Simulation summary

r2SCAN predicts that CaB2C6 [P6/mmm] has a bulk modulus K of 141 GPa. r2SCAN predicts that Sn4Pd [Ccce] has a bulk modulus K of 65 GPa. As measured, it has a bulk modulus of 89 GPa (powder). r2SCAN predicts that V3C [Cmcm] has a bulk modulus K of 259 GPa. r2SCAN predicts that paraelectric NbLiO3 has a bulk modulus K of 159 GPa. In the lab, NbLiO3 (trigonal, R3c) shows a bulk modulus of 114.9 GPa (single crystal, 293 K, Hill average of single-crystal constants, adiabatic, resonance). r2SCAN+rVV10 predicts that BiCaBaF7 [P2_1/c] has a bulk modulus K of 47 GPa. r2SCAN predicts that Cs3Te22 [I4/m] has a bulk modulus K of 16 GPa. r2SCAN+rVV10 gives InAl3Sb4 [P-43m] a bulk modulus K of 54 GPa. r2SCAN predicts that B2 CdSc has a bulk modulus K of 74 GPa. r2SCAN predicts that Li2BaTe2 [I4/mmm] has a bulk modulus K of 31 GPa. r2SCAN+U predicts that MnNi3Mg3O8 [C2/m] has a bulk modulus K of 168 GPa. r2SCAN+rVV10 gives Pb3CaTe4 [R-3m] a bulk modulus K of 44 GPa. r2SCAN gives YRh2 [Fd-3m] a bulk modulus K of 167 GPa. r2SCAN predicts that Zn6Nb [Fm-3m] has a bulk modulus K of 92 GPa. r2SCAN gives Cs2KAsF6 [Fm-3m] a bulk modulus K of 37 GPa. r2SCAN+rVV10 predicts that InSiS3 [P-31m] has a bulk modulus K of 36 GPa. r2SCAN predicts that Bi2S6O21 [P-1] has a bulk modulus K of 32 GPa.